Computed values

NbTe (P6_3/mmc)
functional: r2SCAN+SOC
density of states within about 0.2 eV of the Fermi level: 0.694 states/eV per atom
mean Fermi velocity: 4.531 10⁵ m/s

Zr6Cr3Ir2Pt (Cmmm)
functional: r2SCAN meta-GGA
volume: 17.7 Å³/atom

CaCrMnP2 (I-4m2), under biaxial strain of +3% in the (100) plane, other dimensions fixed
functional: r2SCAN meta-GGA
remark: doubtful
energy relative to the unstrained cell: 15.05 meV/atom
mean in-plane stress, positive in tension: 4.605 GPa

AuSiAs (R3m)
functional: r2SCAN+SOC
computed smallest direct gap: 1.353 eV

Pb3CdS2Se2 (R3m), [11-20] axis strained uniaxially by -4.5%
functional: DFT (PBEsol)
volume: 25.0 Å³/atom

Bi2OS2 (P4/nmm), under biaxial strain of +3% in the (001) plane, other dimensions fixed
functional: rVV10
energy relative to the unstrained cell: 23.19 meV/atom
mean in-plane stress, positive in tension: 5.053 GPa

CaNiN (P4_2/mmc)
functional: SOGGA
volume: 14.2 Å³/atom
lab value: volume 14.98 Å³/atom (diffraction)

L21 FeCo2Ga
functional: r2SCAN meta-GGA
density of states within about 0.2 eV of the Fermi level: 0.399 states/eV per atom
mean Fermi velocity: 4.906 10⁵ m/s
spin polarisation near the Fermi level: -7.76 %
largest spin moment on one atom: 2.961 μB

VAl (P2_1/m)
functional: SCAN+rVV10
volume: 14.0 Å³/atom

MgZrF6 (R-3)
functional: DFT (PBEsol)
remark: without LO-TO splitting
highest zone-center phonon frequency: 646 cm-1

ZrZnSn (P6_3/mmc)
functional: r2SCAN meta-GGA
density of states within about 0.2 eV of the Fermi level: 0.709 states/eV per atom
Drude plasma energy (mean over directions): 4.382 eV
Drude plasma energy (in the basal plane): 3.670 eV
Drude plasma energy (along c): 5.538 eV
resistivity times mean free path, ρλ (mean over directions): 12.84 10⁻¹⁶ Ω m²
resistivity times mean free path, ρλ (in the basal plane): 19.37 10⁻¹⁶ Ω m²

KAlSiO4 (I-4)
functional: r2SCAN meta-GGA
lattice constant a: 5.326 Å
lattice constant c: 7.598 Å
density: 2.437 g/cm³
mean distance to the nearest neighbour: 1.804 Å
lab value: KAlSiO4 (kaliophilite, orthorhombic): density 2.6 g/cm³

GaAlO3 (Cm)
functional: DFT (PBEsol)
remark: doubtful: it relaxed to a cell whose proportions differ from the given one's by over 8%
highest zone-centre vibration of the computed cell: 835.0 cm⁻¹

Zn3WN4 (I-42m), under biaxial strain of -3% in the (100) plane, other dimensions fixed
functional: r2SCAN meta-GGA
mean in-plane stress, positive in tension: -12.28 GPa

MoCoAl5 (P4/mmm)
functional: HSE06 hybrid DFT
density of states within about 0.2 eV of the Fermi level: 0.346 states/eV per atom
spin polarisation near the Fermi level: 0.75 %
largest spin moment on one atom: 1.056 μB

Pd2AuIn3 (P-3m1)
functional: rev-vdW-DF2
remark: without LO-TO splitting
highest zone-center phonon frequency: 142 cm-1